Computed values

NiTbGe (space group #62) by r²SCAN → density 9.09 g/cm³, energy above competing phases -34 meV/atom, states at Fermi level 0.59 per eV per atom
Y3Si5/Si junction with Sc-first stacking and 1/3 of plane 1 occupied by In at a doping level of 2.5 × 10²⁰/cm³ by PBEsol → work of separation 2.80 J/m²
9 µm of 3C-BN, doped to 2e15 cm⁻³ by Golden-rule ionisation rates on PBE orbitals with energies corrected to HSE06 → holes' ionisation threshold 7.93 eV
fluorite-type LaH2 (space group Fm-3m), (110) surface by PBE → work function 1.83 eV
Pt/Re/Ru(0001) under +1% strain at 190 °C by VASP (RPBE) → d-band centre -2.75 eV, lowest exchange energy with the second layer 1.18 eV, CO adsorption energy -0.886 eV, M-CO stretch of atop CO 426 cm⁻¹, C-O stretch of atop CO 2069 cm⁻¹
AgPt4Ge (space group #2) by r²SCAN → formation energy -0.21 eV per atom
Pb2RbF5 (space group #140) by r2SCAN+rVV10 → density 6.77 g/cm³, energy above competing phases 62 meV/atom, cohesive energy 4.05 eV/atom
β-ZrNI by r2SCAN+rVV10 → formation energy -1.65 eV per atom
CaPd3 (space group Pm-3m) by BEEF-vdW → volume 18.1 Å³ per atom
CuLa3SiS7 (space group #173) by HSE06 → calculated band gap 2.67 eV
Sc5Sb3 (space group P4/nmm) by PBEsol (remark: the magnetic order is undecided) → magnetic moment 0.07 μB per atom
Al4Ba5Si4H6(0001) surface (space group #160) by r2SCAN+rVV10 → surface energy 0.38 J/m²
LiSmCu2P2 (space group P-3m1), (01-12) surface by r²SCAN → surface energy 0.83 J/m²
GaSb containing 10^19.88 Cd atoms/cm³, grown at 700 °C and anion richness 0.9 (0 = anion-poor, 1 = anion-rich) by our DFT code (r2SCAN) → log10 of the holes per cm³ 19.88, acceptor level 0.0120 eV, log10 of the solubility per cm³ 20.32, supersaturation -0.238 eV
GaN containing the Ge–Si defect complex by VASP (PBE+U) → level above the valence edge 1.204 eV, DLTS peak temperature 776 K, luminescence energy 1.78 eV, radiative electron capture coefficient 1.39 10⁻¹³ cm³/s
double perovskite AlSr2SbO6 by DD-r2SCANH with spin-orbit coupling → calculated band gap 5.65 eV
SiC: 4H-SiC with 1 O added, and 2 C and 1 Si removed, in charge state +2, structure 4a23ec by our DFT code (PBEsol) → energy from the start -2.98 eV
GaSe containing 10^17.5 Be atoms/cm³, grown at 900 °C and anion richness 1 (0 = anion-poor, 1 = anion-rich) by our DFT code (r2SCAN) → log10 of the holes per cm³ 16.73, log10 of the compensating charge per cm³ 14.1, supersaturation -0.279 eV
chalcopyrite CuAlSe2 (space group I-42d), (110) surface, against: water by band alignment (HSE06, as a correction to r2SCAN+rVV10) → margin for making hydrogen at pH 7 by HSE06 0.54 eV, margin for making oxygen at pH 7 by HSE06 0.72 eV, limiting margin for splitting neutral water by HSE06 at the most stable face 0.54 eV
GaZnLi3S4 (space group #7) by r²SCAN → magnetic moment 0.00 μB per atom
CrTb2N2S2 (space group #139) by r²SCAN (remark: 4f moments left out) → largest atomic moment 1.57 μB, magnetisation 0.00 T, size of the spin polarisation at Fermi level 0.0 %, lead of parallel spins over the best other order -131 meV per magnetic atom
SnSe co-doped with 10^20 cm⁻³ Na and 10^19.4 cm⁻³ Pb and grown at 700 °C with an anion share of 1 by VASP (PBEsol with hybrid band edges) → log10 of the holes per cm³ 20.05, acceptor level 0.00163 eV, log10 of the compensating charge per cm³ 16.45, supersaturation -0.201 eV
LiBO2 (space group I-42d) by r²SCAN → volume 7.1 Å³ per atom; vs experiment: LiBO2 (P21/c): volume = 9.26 Å³/atom (diffraction)
PbPdLi2(110) surface (space group #216) by r²SCAN → surface energy 0.74 J/m²